Computed values

Calculations on CuFe2Ca3O6 (C2/m, No. 12) with PET-OMat-S (machine-learned potential) yield a volume per atom of 12 Å3/atom. Calculations on HgTe (F-43m, No. 216) (+1% uniaxial strain along [111]) with rev-vdW-DF2 yield a volume per atom of 37 Å3/atom. In experiments on unstrained HgTe (F-43m), the volume is 33.85 Å³/atom (diffraction). Calculations on CoLi2Sr2O2S2 (I4/mmm, No. 139) (-0.75% uniaxial strain along [001]) with PBEsol yield a volume per atom of 15 Å3/atom. Calculations on In2Ni (Fm-3m, No. 225) with r²SCAN yield a volume per atom of 20 Å3/atom. With LDA, we obtain for AlAgSr2 (Amm2, No. 38) a volume per atom of 30 Å3/atom. With SevenNet-l3i5 (machine-learned potential), we obtain for Pt4Ta (I4/m, No. 87) a volume per atom of 16 Å3/atom. With PBEsol, we obtain for Sn2Te (P63/mmc, No. 194) a volume per atom of 29 Å3/atom. Calculations on Si3C (C2/m, No. 12) with LDA yield a volume per atom of 14 Å3/atom. With HSE06, we obtain for In2CuAgAu2 (P-4m2, No. 115) a volume per atom of 21 Å3/atom. Calculations on Zn3Pb2S2Se3 (R3m, No. 160) with PBEsol yield a volume per atom of 26 Å3/atom. With GFN1-xTB (tight binding), we obtain for AlGa3InP5 (Cm, No. 8) a volume per atom of 23 Å3/atom. Calculations on SnCu5 (C2/m, No. 12) with HSE06 yield a volume per atom of 14 Å3/atom. Calculations on Rb2PdF2I2 (Pmm2) with SevenNet-0 (machine-learned potential) yield a volume per atom of 33 Å3/atom. Calculations on RhPdTi2La (I4mm, No. 107) with vdW-DF-cx yield a volume per atom of 20 Å3/atom. With HSE06, we obtain for Pd4Ba4TeSe3 (Imm2, No. 44) a volume per atom of 27 Å3/atom. With LDA, we obtain for PbGe (P63mc, No. 186) a volume per atom of 29 Å3/atom.